AcBaF5 [C2/c, monoclinic] by r²SCAN -> m_e* along [10−1] 0.54 m_0, electron effective mass along [010] 0.59 m_0, conduction-band effective mass at 17° from [101] 0.61 m_0
FeTi2 [I4/mmm, tetragonal] by r²SCAN -> ΔE_f -0.09 eV/atom
Hf(SeO3)2 (hafnium selenite) [P2_1/c, monoclinic] by r²SCAN -> energy above the convex hull 0.0 meV/atom, cohesive energy E_c 4.97 eV/atom, volumetric mass density 5.08 g/cm^3, formation energy with SOC -1.807 eV/atom
FeCsBr4 [Pnma, orthorhombic] by r²SCAN+U+rVV10 -> V/N 36.6 A^3/atom [experimental value: volume = 36.72 Å³/atom (299 K, diffraction)]